Calculated properties

| Crystal | Space group | Case | Theory | Remark | Result | experimental value |
|---|---|---|---|---|---|---|
| MnCdTe2 | R3m | - | DFT-LDA | not the ground state; without LO-TO splitting | highest optical phonon frequency at Γ 194 cm-1 | - |
| InTiSc2O6 | R3 | - | GGA-PBEsol | - | density of states within about 0.2 eV of the Fermi energy 0.418 states/eV per atom; degree of spin polarisation around EF 65.87 %; largest single-site spin moment (m_max) 0.620 μ_B | - |
| Mg2Cu | P-3m1 | - | DFT-LDA | - | cell volume per atom 17 Å3/atom | Mg2Cu (Fddd): volume 18.22 Å³/atom (diffraction) |
| C6H16O14 | P-1 | -0.5% biaxial strain parallel to (001) | r2SCAN+D3(BJ) | - | orientationally averaged effective hole mass (harmonic average) 1.761 m₀; average of the two in-plane principal stresses (tension taken as positive) -0.366 GPa | - |
| Ir6VTi | P-6m2 | - | GGA-PBEsol | - | density of states within about 0.2 eV of the Fermi energy 0.608 states/eV per atom; G_VRH 194.5 GPa; modulus of elasticity (Hill average) 489.5 GPa; stiffness matrix element C11 624.3 GPa; stiffness matrix element C12 194.8 GPa; stiffness matrix element C13 185.4 GPa | - |
| Ga2TeS | R3m | - | PET-MAD-S 1.6+D3(BJ) (machine-learned potential) | - | lowest q = 0 optical phonon frequency ν_opt (minus sign if imaginary) 60.79 cm-1 | - |
| Mg2BiSbO6 | R-3 | - | MACE-MPA-0 (machine-learned potential) | - | lowest q = 0 optical phonon frequency ν_opt (minus sign if imaginary) 85.22 cm-1 | - |
| FeRuSr2S6 | C2/m | - | r²SCAN | - | density of states within about 0.2 eV of the Fermi energy 0.606 states/eV per atom; degree of spin polarisation around EF -22.71 %; largest single-site spin moment (m_max) 3.301 μ_B | - |